Simulation summary

PET-MAD-S 1.6 (machine-learned potential) run on GeO2 [I41/amd] finished: mean phonon thermal conductivity κph at a temperature of 300 K = 34.24 W/(m·K), phonon thermal conductivity κph in the plane normal to c at room temperature = 34.55 W/(m·K), phonon thermal conductivity along the c-axis at room temperature = 33.62 W/(m·K), direction-averaged lattice contribution to the thermal conductivity at room temperature with every element isotopically pure = 35.36 W/(m·K); vs measured: GeO2 (P42/mnm): thermal conductivity 52.9 W/(m K) (film, 1100 nm, along c, 300 K, time-domain thermoreflectance)
r2SCAN meta-GGA run on Mg₄ZnO₅ [Immm], at p = 8 GPa finished: mean phonon thermal conductivity κph at a temperature of 300 K = 29.27 W/(m·K), direction-averaged lattice contribution to the thermal conductivity at room temperature with every element isotopically pure = 30.95 W/(m·K)
PET-OMat-S (machine-learned potential) run on InAl5As6 [P3m1] finished: mean phonon thermal conductivity κph at a temperature of 300 K = 23.34 W/(m·K), phonon thermal conductivity κph in the plane normal to c at room temperature = 28.74 W/(m·K), phonon thermal conductivity along the c-axis at room temperature = 12.54 W/(m·K), direction-averaged lattice contribution to the thermal conductivity at room temperature with every element isotopically pure = 23.35 W/(m·K)
r2SCAN meta-GGA run on wurtzite cadmium selenide [P6₃mc] finished: mean phonon thermal conductivity κph at a temperature of 300 K = 8.016 W/(m·K), phonon thermal conductivity κph in the plane normal to c at room temperature = 7.767 W/(m·K), phonon thermal conductivity along the c-axis at room temperature = 8.514 W/(m·K), direction-averaged lattice contribution to the thermal conductivity at room temperature with every element isotopically pure = 8.221 W/(m·K); vs measured: thermal conductivity 7.498 W/(m K) (295 K, photopyroelectric diffusivity and effusivity), thermal conductivity 6.2 W/(m K) (hexagonal, point group 6mm, single crystal, in the basal plane, 293 K), thermal conductivity 6.9 W/(m K) (hexagonal, single crystal, along c, undoped)
r2SCAN meta-GGA run on CdIn₄P₄Se [R3m] (remark: doubtful) finished: mean phonon thermal conductivity κph at a temperature of 300 K = 13.84 W/(m·K), phonon thermal conductivity along the c-axis at room temperature = 8.996 W/(m·K)
PET-MAD-S 1.6 (machine-learned potential) run on Sc2AlN3 [P-3m1] finished: mean phonon thermal conductivity κph at a temperature of 300 K = 22.82 W/(m·K), phonon thermal conductivity κph in the plane normal to c at room temperature = 22.32 W/(m·K), phonon thermal conductivity along the c-axis at room temperature = 23.83 W/(m·K), direction-averaged lattice contribution to the thermal conductivity at room temperature with every element isotopically pure = 22.83 W/(m·K)
GGA-PBEsol run on Mg₂TeSe [P4/nmm], superlattice period 4 + 4 finished: mean phonon thermal conductivity κph at a temperature of 300 K = 2.537 W/(m·K), phonon thermal conductivity κph in the plane normal to c at room temperature = 2.680 W/(m·K), phonon thermal conductivity along the c-axis at room temperature = 2.252 W/(m·K), direction-averaged lattice contribution to the thermal conductivity at room temperature with every element isotopically pure = 2.563 W/(m·K)
r2SCAN+D3(BJ) run on Te2Se [R3m], at 1.5 GPa (remark: doubtful: two programs disagree under rev-vdW-DF2) finished: mean phonon thermal conductivity κph at a temperature of 300 K = 2.591 W/(m·K), phonon thermal conductivity κph in the plane normal to c at room temperature = 3.179 W/(m·K), phonon thermal conductivity along the c-axis at room temperature = 1.414 W/(m·K), direction-averaged lattice contribution to the thermal conductivity at room temperature with every element isotopically pure = 2.609 W/(m·K)
PET-OMat-S (machine-learned potential) run on FeSeS [Pmn2₁], applied [010]–[001] shear of +1.5% finished: mean phonon thermal conductivity κph at a temperature of 300 K = 23.67 W/(m·K), direction-averaged lattice contribution to the thermal conductivity at room temperature with every element isotopically pure = 26.23 W/(m·K)
PET-OMat-S (machine-learned potential) run on c-hafnium(IV) nitride finished: mean phonon thermal conductivity κph at a temperature of 300 K = 7.633 W/(m·K), direction-averaged lattice contribution to the thermal conductivity at room temperature with every element isotopically pure = 7.668 W/(m·K)
PET-OMAD-S (machine-learned potential) run on GaAlN₂ [R3̄m], at p = 4.5 GPa finished: mean phonon thermal conductivity κph at a temperature of 300 K = 20.17 W/(m·K), phonon thermal conductivity κph in the plane normal to c at room temperature = 20.88 W/(m·K), phonon thermal conductivity along the c-axis at room temperature = 18.74 W/(m·K), direction-averaged lattice contribution to the thermal conductivity at room temperature with every element isotopically pure = 20.31 W/(m·K)
PET-OMAD-S (machine-learned potential) run on MgZn₂O₃ [P3m1] finished: mean phonon thermal conductivity κph at a temperature of 300 K = 32.89 W/(m·K), phonon thermal conductivity κph in the plane normal to c at room temperature = 35.57 W/(m·K), phonon thermal conductivity along the c-axis at room temperature = 27.53 W/(m·K), direction-averaged lattice contribution to the thermal conductivity at room temperature with every element isotopically pure = 35.31 W/(m·K)
PET-MAD-S 1.6 (machine-learned potential) run on MgCdTe₂ [P4̄m2] finished: mean phonon thermal conductivity κph at a temperature of 300 K = 6.064 W/(m·K), phonon thermal conductivity κph in the plane normal to c at room temperature = 6.263 W/(m·K), phonon thermal conductivity along the c-axis at room temperature = 5.667 W/(m·K), direction-averaged lattice contribution to the thermal conductivity at room temperature with every element isotopically pure = 6.221 W/(m·K)
PET-OMat-S (machine-learned potential) run on Rb₂PbO₃ [Cmc2₁] finished: mean phonon thermal conductivity κph at a temperature of 300 K = 1.010 W/(m·K), direction-averaged lattice contribution to the thermal conductivity at room temperature with every element isotopically pure = 1.011 W/(m·K)
PET-OMat-S (machine-learned potential) run on AlSb [F-43m] finished: mean phonon thermal conductivity κph at a temperature of 300 K = 38.68 W/(m·K), direction-averaged lattice contribution to the thermal conductivity at room temperature with every element isotopically pure = 39.75 W/(m·K); vs measured: thermal conductivity 0.57 W/(cm K), or 57 W/(m K) (cubic, 300 K)
PET-OMAD-S (machine-learned potential) run on 2H-silicon carbide, biaxially strained by -0.75% in the (112̄0) plane finished: mean phonon thermal conductivity κph at a temperature of 300 K = 540.7 W/(m·K), phonon thermal conductivity κph in the plane normal to c at room temperature = 574.8 W/(m·K), phonon thermal conductivity along the c-axis at room temperature = 472.6 W/(m·K), direction-averaged lattice contribution to the thermal conductivity at room temperature with every element isotopically pure = 613.2 W/(m·K); vs measured: unstrained SiC (6H, P63mc): thermal conductivity 4.9 W/(cm K) (300 K), thermal conductivity 490 W/(m K) (single crystal, in the basal plane, 300 K, high purity), thermal conductivity 273 W/(m K) (single crystal, along c, 300 K, semi-insulating)